r²SCAN gives Cs4ZnGa2SnTe8 (P2) an elastic shear modulus of 5 GPa and a Young's modulus E of 14 GPa. r²SCAN predicts that CaGe (Pnma) has an elastic shear modulus of 39 GPa and a Young's modulus E of 93 GPa. a photodiode's simulation (drift-diffusion, with HSE06's gap and AMSET on r2SCAN's bands) predicts that Hg4ZnAs2Br4 (I-4) (wavelength: 355, thickness: 2000, diameter: 80, bias: 5, gap: HSE06, bands: semilocal) (remark: without piezoelectric scattering) has a photodiode 3 dB bandwidth of 2.21 GHz, a bandwidth × quantum efficiency of 2.21 GHz and a J_sat of 202.6 A/cm². r²SCAN gives Zr8N7 (Fm-3m) a magnetic moment per atom of 0.00 μB/atom. r2SCAN+U predicts that UWO6 (R-3) has a D_calc of 7.22 g cm⁻³ and an energy relative to competing phases of 56 meV per atom. AMSET without the carriers' screening of phonons (r2SCAN's bands fitted to HSE06's, with spin-orbit coupling) gives KTl3Te2SeS (P21) (temperature: 300, bands: hse06, carriers: electrons, doping: 19) an AMSET electron drift mobility at T = 300 K of 79 cm2/V·s, an electron mobility μe at 300 K along the second-highest-mobility axis (AMSET) of 55 cm2/V·s, a POP share of the total electron scattering rate at 300 K (pure crystal) of 99 %, an electron POP scattering rate at 300 K (undoped crystal) of 70.2 per ps, an electron drift mobility μ computed using AMSET at a carrier density of 10¹⁹ cm⁻³ and 300 K of 66 cm2/V·s and an AMSET n-type conductivity at 300 K for n = 10¹⁹ cm⁻³ of 105 S/cm. r2SCAN+rVV10 gives BaNbO3 (R-3m) an average volume per atom of 14.9 Å³ per atom. Measurements on BaNbO3 (Pm-3m) find a volume of 13.18 Å³/atom (diffraction). PBEsol gives LaRu2Be6 (Cmmm) a heat of formation of -0.13 eV atom⁻¹. r²SCAN predicts that the (01-18) surface of Ta2Ru4ZnSn (R-3m) has a vacuum work function of 4.50 eV. r²SCAN gives FePt3Be2 (P4/mmm) an elastic shear modulus of 109 GPa and a Young's modulus E of 280 GPa. r²SCAN gives ScNb3N4 (Pm-3m) an average volume per atom of 10.8 Å³ per atom. r2SCAN+rVV10, from the optical spectrum predicts that Ba7Bi8O24 (R32) has an ωp,intra of 3.54 eV.